First-principles data

Crystal  Space group  System  Functional  Remark  Result  lab value
TiRh2Al  P4/mmm  -  RPBE  -  ΔE_f -0.9 eV/atom  -
orthorhombic SrY2CoO5  Immm, no. 71  biaxially strained by -2.4% in the (001) plane  DFT (PBEsol)  -  lattice constant a 3.537 Å; b-axis lattice constant 5.492 Å; unit cell dimension c 11.47 Å; theoretical density 6.027 g/cm3; nearest-neighbor distance averaged over all atoms 2.154 Å; minimum first-shell distance around O 1.768 Å  -
tetragonal Li2PtF6  P4_2/mnm, no. 136  biaxially strained by +1% in the (001) plane  DFT (PBEsol)  -  V/N 11 Å³ per atom  unstrained Li2PtF6 (P42/mnm): volume 10.93 Å³/atom (150 K, diffraction)
NaCl-type SnAs  -  -  DFT (PBEsol)  -  density of electronic states g(E) within roughly 0.2 eV on either side of the Fermi level 0.310 states/eV per atom; mean carrier speed at the Fermi energy 15.17 10⁵ m/s; G_Hill 36.49 GPa; VRH-averaged elastic modulus E 93.55 GPa; second-order elastic constant C11 162.5 GPa; second-order elastic constant C12 25.96 GPa  -
cubic LiPtAuGa  F-43m, no. 216  -  DFT (PBEsol)  -  ΔE_f -0.5 eV/atom  -
hexagonal InGa3N4  P-6m2, no. 187  cell parameters taken from InAl3N4  DFT (r2SCAN)  -  electron band mass 0.17 m_0  -
rhombohedral LaLuAl2O6  R32, no. 155  -  DFT (PBEsol)  -  electron band mass 1.63 m_0  -
tetragonal CdZn4Se5  I-4m2, no. 119  uniaxially strained by -2% along [001]  DFT (PBE)  -  V/N 25 Å³ per atom  -
rhombohedral AsSbSeTe2  R3m, no. 160  -  DFT-LDA  -  lowest optical phonon frequency at Γ (imaginary shown as negative) 52.82 cm⁻¹  -
trigonal BaSr2Hf3O9  P-3m1, no. 164  -  hybrid DFT (HSE06)  -  calculated lowest direct band-gap energy E_dir 5.466 eV  -
rhombohedral Ni3Fe  R-3m, no. 166  biaxially strained by +2% in the (0001) plane  DFT (PBEsol)  -  strain along the (0001) plane normal -1.099 %  -
tetragonal Sc2V2GeSi  P4mm, no. 99  -  DFT (PBE)  -  theoretical density 4.776 g/cm3; nearest-neighbor distance averaged over all atoms 2.633 Å; lattice constant a 3.758 Å; unit cell dimension c 7.201 Å; average distance from the Sc site to its first coordination shell 3.001 Å  -
NiZnV2O7  C2  -  PBE+U  -  ΔE_f -2.1 eV/atom  -
Ga3Te2Se  -  two-dimensional crystal, +1.5% in-plane biaxial strain  DFT-LDA  doubtful  E_vac − E_VBM 5.4 eV  -
orthorhombic Co2InNi  Cmmm, no. 65  -  DFT (PBEsol)  -  calculated band gap 0.0 eV  -
trigonal ScGa2AlN4  P3m1, no. 156  biaxially strained by +3.6% in the (0001) plane  DFT (PBE)  -  strain along the (0001) plane normal -2.575 %  -
rhombohedral HAsTe3  R-3, no. 148  -  RPBE+D3  -  calculated band gap 0.0 eV  -
trigonal ZrTiSe4  P-3m1, no. 164  -  DFT (PBE)  doubtful: it includes the strain energy of another functional's geometry  ΔE_f -1.2 eV/atom  -
orthorhombic Hf2ZrO6  Immm, no. 71  -  GW (G0W0 from PBEsol)  -  calculated lowest direct band-gap energy E_dir 5.051 eV  -
SnZr2MoS8  P3m1  -  PBE+SOC  -  calculated band gap 0.0 eV  -
tetragonal BaSrBi6  P4/mmm, no. 123  uniaxially strained by -2% along [100]  DFT (PBE)  -  calculated band gap 0.0 eV  -
CsLaHf2Se6  P-6m2  -  DFT (PBEsol)  -  theoretical density 6.965 g/cm3; nearest-neighbor distance averaged over all atoms 2.816 Å; lattice constant a 7.013 Å; unit cell dimension c 6.172 Å; average Hf-site bond length (6 nearest neighbors) 2.645 Å  -
tetragonal Sr2RhO2S2  I4/mmm, no. 139  -  DFT (PBE)  doubtful: it includes the strain energy of another functional's geometry  ΔE_f -1.5 eV/atom  -
monoclinic Ta3NbO10  Cm, no. 8  biaxially strained by -1.5% in the (100) plane  DFT (PBEsol)  -  calculated band gap 2.2 eV  -